Calculated properties

r2SCAN run on Ti16Ga8Ge16Si8B (space group Pmm2), no spin finished: E_f = -0.42 eV/atom
r2SCAN+rVV10 run on dihafnium nitride (space group P4₂/mnm, no. 136) finished: computed VBM–CBM gap = 0.00 eV
r2SCAN run on Mn₂Fe₅Al (space group P4/mmm, no. 123) finished: bulk modulus B0 = 153 GPa
r2SCAN run on Ti₃Ga₂C₂ (space group P3̄m1, no. 164) finished: density = 5.39 g/cm^3, ΔE vs. competing phases = 26 meV per atom, crystal binding energy relative to isolated atoms = 5.76 eV/atom, total DOS at the Fermi energy = 0.38 per eV per atom
r2SCAN run on FeNi₄ (space group I4/m, no. 87), (101) facet finished: surface energy = 2.59 J m⁻²
r2SCAN+rVV10 run on stannite Cu2CdSnSe4 (space group I-42m) finished: atomic volume = 24.2 Å³/atom [lab value: volume 24.26 Å³/atom (diffraction)]
r2SCAN+rVV10 run on CaZnTeS (space group R3m, no. 160) finished: atomic volume = 29.8 Å³/atom
r2SCAN run on Ca₇Pd₈GaTe₈O₄₈ (space group P1, no. 1) finished: bulk modulus B0 = 112 GPa